Benchmark for Ba3V4O13 (C2/c)

Volume. Calculations give 17.04 Å³/atom with revPBE+D3, 15.76 Å³/atom with LDA, 16.88 Å³/atom with r²SCAN, 17.12 Å³/atom with PBE0, 17.14 Å³/atom with HSE, 16.69 Å³/atom with r2SCAN0, 16.6 Å³/atom with GGA-PBEsol, 16.32 Å³/atom with HSE06+D3, 16.44 Å³/atom with r2SCAN+rVV10, 16.8 Å³/atom with r2SCANh, 16.9 Å³/atom with PBE+D3, 16.66 Å³/atom with r2SCAN+D4, 16.9 Å³/atom with r2SCAN+U and 16.45 Å³/atom with HSEsol. Measurements give 16.68 Å³/atom (diffraction).

Static dielectric constant. Calculations give 9.64 with r2SCAN+D3, 10.4 with PBE+D3, 9.34 with r2SCAN0, 9.72 with r²SCAN, 10.4 with HSE, 9.58 with r2SCANh, 9.76 with HSEsol, 9.63 with r2SCAN+D4, 9.6 with r2SCAN+rVV10, 9.92 with LDA, 10.6 with revPBE+D3, 10.4 with GGA-PBEsol, 10.2 with PBE0 and 9.7 with HSE06+D3. Measurements give 9.6 (polycrystal, microwave dielectric measurement).